DFT results

Crystal; Space group; System; Method; Result; lab value
NbMoN₂; R-3m; P = 6 GPa; r2SCAN; "DOS within ~0.2 eV of E_F 0.652 states/eV per atom; mean magnitude of the group velocity on the Fermi surface 5.408 10⁵ m/s"; -
BeCd₃SeTe₃; Amm2; -; PET-MAD-S 1.6 (machine-learned potential); volume per atom 30.1 A^3/atom; -
CuBC₄N₄; P-43m; -2% (110) biaxial strain; PET-OMat-S (machine-learned potential); "energy relative to the unstrained structure 1.658 meV per atom; direction-averaged in-plane stress σ_ip (positive for tension) -0.862 GPa"; -
ScBi3Sb2Te9; P3m1; -0.5% uniaxial strain along [11-20]; HSE06+D3; volume per atom 33.0 A^3/atom; -
CaYSe₂; P6₃/mmc; -; AM05; "DOS within ~0.2 eV of E_F 0.373 states/eV per atom; total energy with respect to the R-3m structure 46.41 meV per atom"; -
SiGe₅; P2₁/m; -; r2SCAN; harmonic mean of the directional hole effective masses 0.092 m_0; -
Mo₄Ru₃Co; I4/mmm; -; SevenNet-0 (machine-learned potential); B_0 253 GPa; -
hexagonal WO3; P6/mmm; +2% biaxial strain in the (11-20) plane; PBEsol; "energy relative to the unstrained structure 17.41 meV per atom; direction-averaged in-plane stress σ_ip (positive for tension) 9.251 GPa"; -
WMoC; Pca2₁; uniaxial [001] strain of +1.6%, laterally clamped; r2SCAN; "mean nearest-neighbor separation 2.112 Å; shortest C nearest-neighbour distance 2.109 Å; distance from carbon to the furthest atom in its first coordination sphere 2.141 Å"; -
Mg₃P₂; C2/m; -; r2SCAN; volume per atom 19.9 A^3/atom; Mg3P2 (Pn-3m): volume 20.75 Å³/atom (diffraction)
TaNbMo₁₂; R-3; +0.75% (0001) biaxial strain; SevenNet-l3i5 (machine-learned potential); volume per atom 16.2 A^3/atom; -
PdGeO3; C2/m; -; ωB97X; theoretical band gap E_g 7.80 eV; -